[EAM (force field)] Ni-Pd compound Ni₄Pd (space group Immm, orthorhombic): lowest optical phonon frequency at Γ (imaginary shown as negative) = 93.97 cm-1
[HSEsol] W2MoSi6 (space group C222): calculated band gap = 0.36 eV
[r²SCAN+rVV10] RbVCrO₆ (rubidium vanadium chromium oxide) (space group Imma, orthorhombic): CBM effective mass = 0.49 m₀
[revPBE] ScGa₂AlO₆ (scandium gallium aluminum oxide) (space group R3, rhombohedral), strained +3.6% in shear between [112̄0] and [11̄00]: hole eff. mass (directional harmonic avg.) = 1.957 m₀
[PBE+U] Ba₄TiMn₃O₁₂ (barium titanium manganese oxide) (space group Cmmm, orthorhombic): max. atomic spin moment ms = 3.510 μ_B
[HSE06@PBE] Na₅H₇Se₄O₁₈ (space group P1̄, triclinic), biaxial ε∥ = +1.2%, (010) plane: calculated band gap = 5.64 eV
[GFN1-xTB (tight binding)] NbMoS₃Se (space group P3m1, trigonal), pressurized to 6 GPa: V/N = 15.9 Å^3/atom
[DFT-r2SCAN] Al₂NP (space group P3m1, trigonal): bulk modulus B = 123 GPa
[DFT-PBEsol] CsCl-type rubidium iodide (space group Pm3̄m, cubic): V/N = 41.4 Å^3/atom [observed: RbI (Fm-3m): volume 49.21 Å³/atom (diffraction)]
[PBEsol+D3] ordered Mg₀.₅Zn₀.₅Cu₃ (space group P4/mmm, tetragonal), biaxial ε∥ = -1.6%, (110) plane: average DOS within approximately ±0.2 eV of the Fermi level = 0.292 states/eV per atom
[DFT-r2SCAN] Cd2GaTaAs4 (space group Pmm2): shear modulus (VRH average) = 18.16 GPa, E_VRH = 49.63 GPa, Poisson's ratio (Hill) = 0.366, longitudinal sound velocity vl (polycrystalline) = 3.732 km/s, polycrystalline transverse sound velocity = 1.714 km/s
[PET-OMAD-S+D3(BJ) (machine-learned potential)] Ba₂HfPbO₆ (barium hafnium lead oxide) (space group P4/mmm, tetragonal), uniaxial [001] strain of -1.2%: V/N = 14.6 Å^3/atom